Calculated properties

compound  space group  system  theory  remark  IP [eV]  measured
HfZr2Se2Te4  #8  freestanding sheet, 1L  r2SCAN+D3(BJ)  -  4.92  -
TiWO5  #8  (010) surface plane, thickness t = 3.8 Å  HISS  -  8.56  -
delafossite ScCuO2  R-3m  (11-20) surface, 6.4 Å film  vdW-DF3-opt2  -  4.83  -
AlNbCN  #156  (11-20) surface plane, thickness t = 6.4 Å  DFT-LDA  -  3.99  -
BaSnO3  #148  (11-20) surface plane, thickness t = 8.5 Å  r2SCAN+D3(BJ)  -  5.68  BaSnO3 (Pm-3m): ionisation energy = 7.01 eV
Hf3ZrS2Se6  -  sheet  r2SCAN meta-GGA  -  6.07  -
CsPbAs  R3m  (010) surface, 19.6 Å film  r2SCAN meta-GGA  -  2.78  -
MgZnSe2  #26  (010) surface plane, thickness t = 21.3 Å  DFT (PBEsol)  -  5.95  -
KLuO2  #166  (11-20) surface plane, thickness t = 6.7 Å  DFT (PBEsol)  -  3.69  -
CaSnTeO6  #149  (11-20) surface plane, thickness t = 5.3 Å  HSE06 hybrid DFT  -  8.08  -
BaMgAsF  -  slab cut parallel to the (100) plane, ca. 11 Å thick, in the ordered crystal's own setting  DFT (PBEsol)  -  3.81  -
Cd5S2Se3  R3m  (11-20) surface, 6.3 Å film  DFT (PBEsol)  -  5.72  -
GaAlP2  #166  (11-20) surface plane, thickness t = 9.6 Å  HSE06 hybrid DFT  -  5.56  -
SrMg2As2  P-3m1  (11-20) surface, 4.4 Å film  HSE06 hybrid DFT  -  4.70  -
HgGa4As4S  #160  (11-20) surface plane, thickness t = 4.0 Å  AM05  doubtful: the cells may differ in a second way, such as a distortion that only some of them made, so their differences needn't come from the stated change  5.30  -
CuAlSe2  R3m  (11-20) surface, 9.9 Å film  r2SCAN meta-GGA  -  5.05  -
ZrSe2  #166  freestanding sheet, 2-layer slab  rVV10  -  5.72  ZrSe2 (P-3m1): ionisation energy = 6.12 eV (single crystal, (001) face, photoemission)
LaLuO3  #148  (10-11) surface plane, thickness t = 9.6 Å  TASK  -  3.67  -
Pb4SnS3Se2  #44  (010) surface plane, thickness t = 11.9 Å  EV93  -  3.83  -
CsBaIrH6  F-43m  (110) surface, 11.7 Å film  vdW-DF  -  3.75  -
SrS3  Aea2  (100) surface, 6.7 Å film  r2SCAN meta-GGA  -  4.90  -
RhAsS  #198  (001) surface plane, thickness t = 8.6 Å  r2SCAN meta-GGA  -  5.13  -
Sn3S4Se2  C2/m  sheet, 1 layer  DFT-LDA  -  6.26  -
CdSe  #136  (001) surface plane, thickness t = 8.6 Å  r2SCAN meta-GGA  -  6.05  CdSe (P63mc): ionisation energy = 6.65 eV